Formula	Symmetry	Case	Method	Remark	Result	lab value
USb2	P4/nmm	+0.5% uniaxial strain along [100]	SevenNet-0 (machine-learned potential)	-	atomic volume 26.9 Å³/atom	unstrained USb2 (P4/nmm): volume = 26.59 Å³/atom (diffraction)
Ti₃NbC₂N₂	R3̄m, rhombohedral	-	PBEsol	-	average DOS within approximately ±0.2 eV of the Fermi level 0.364 states/eV per atom	-
Ca₃Hg₂As₄	C2/m, monoclinic	on the lattice of Ca3Zn2As4	PBEsol	-	average DOS within approximately ±0.2 eV of the Fermi level 0.154 states/eV per atom; VRH shear modulus G 34.53 GPa; aggregate Young's modulus Y (VRH) 88.56 GPa; Poisson's ratio (Voigt–Reuss–Hill average) 0.282; vL (polycrystal) 4.018 km/s; shear sound speed (polycrystalline) 2.213 km/s	-
Y2FeC	Immm	-0.5% biaxial strain in the (001) plane	r2SCAN	-	average DOS within approximately ±0.2 eV of the Fermi level 0.492 states/eV per atom; mean magnitude of the group velocity on the Fermi surface 3.466 10⁵ m/s; spin polarisation of the electronic states near the Fermi level -7.18 %; max. atomic spin moment ms 1.705 Bohr magnetons	-
CaLaIrCo	Amm2	-	vdW-DF-cx	-	average DOS within approximately ±0.2 eV of the Fermi level 0.853 states/eV per atom; mean magnitude of the group velocity on the Fermi surface 2.156 10⁵ m/s; spin polarisation of the electronic states near the Fermi level -40.38 %; max. atomic spin moment ms 0.640 Bohr magnetons	-
Sc₂Co₃Ir₃B₄	P6/mmm, hexagonal	-	mBEEF	-	magnetic moment per atom 0.13 μ_B/atom	-
Fe₃Cd₂B₂	Cmmm, orthorhombic	on the lattice of Fe3Al2B2	PBEsol	-	average nearest-neighbour interatomic distance 2.047 Å; avg. NN distance at the Cd site (14 neighbors) 2.641 Å	-
3R-NbS₂	R3m, rhombohedral	-	rev-vdW-DF2	-	mean magnitude of the group velocity on the Fermi surface 2.264 10⁵ m/s	-
Ba₂UCrO₆	Fm3̄m, cubic	-	PBEsol	-	atomic volume 14.0 Å³/atom	-
CrFe₃PtNi	Pm, monoclinic	-	LAK	doubtful	magnetic moment per atom 0.96 μ_B/atom	-
Mg3Zn3S4Se2	P3m1	+1% uniaxial strain along [1-100]	r2SCAN	-	me* 0.21 m0	-
RuPtAgAl	F4̄3m, cubic	-	AM05	-	magnetic moment per atom 0.17 μ_B/atom	-
PbCd5Se4Te2	P3m1	-	LDA	doubtful: the gap is so narrow that the bands may be inverted	me* 0.14 m0	-
MgTaRu2	P4/mmm	-	PBEsol+SOC	-	bulk modulus K 183 GPa	-
CsLi₂Br₃	P4̄m2, tetragonal	-	LDA	-	calculated smallest valence-to-conduction band gap at the same k-point 4.628 eV	-
Au₉Li₂Cu	Cmmm, orthorhombic	-	SevenNet-l3i5 (machine-learned potential)	-	atomic volume 16.7 Å³/atom	-
Mg2In2O5	P63/mmc	-	PBEsol	without LO-TO splitting	highest optical phonon frequency at Γ 671 cm⁻¹	-
CoFe₅	Amm2, orthorhombic	+0.8% uniaxial strain along [100]	PBEsol	doubtful	lattice parameter along the a axis 3.896 Å; unit-cell edge length b 2.418 Å; c 12.67 Å; mass per unit volume 9.406 g/cm^3; average nearest-neighbour interatomic distance 2.395 Å; min. Co–1NN distance 2.401 Å	-
Sr3V2O8	R-3m	+1.5% biaxial strain in the (0001) plane	r2SCAN-L	doubtful	direction-averaged hole mass mh (harmonic mean) 2.372 m0	-
TaSe2	P21/c	-	r2SCAN	-	average DOS within approximately ±0.4 eV of the Fermi level 0.370 states/eV per atom	-
LaIr3B	Pm-3m	-	mBEEF	-	average DOS within approximately ±0.2 eV of the Fermi level 0.514 states/eV per atom	-
Ag₂CdSiSeTe₃	P1, triclinic	P1 order with 42% unlike pairs	HSE06	-	total energy minus that of the Cm configuration in which 50% of pairs are unlike 2.262 meV/atom	-
Li₆WO₆	R3̄, rhombohedral	-	B1WC	-	calculated smallest valence-to-conduction band gap at the same k-point 4.972 eV	-
BaMgSeSO₈	R3, rhombohedral	at 2.5 GPa	HSE06	-	calculated smallest valence-to-conduction band gap at the same k-point 6.620 eV	-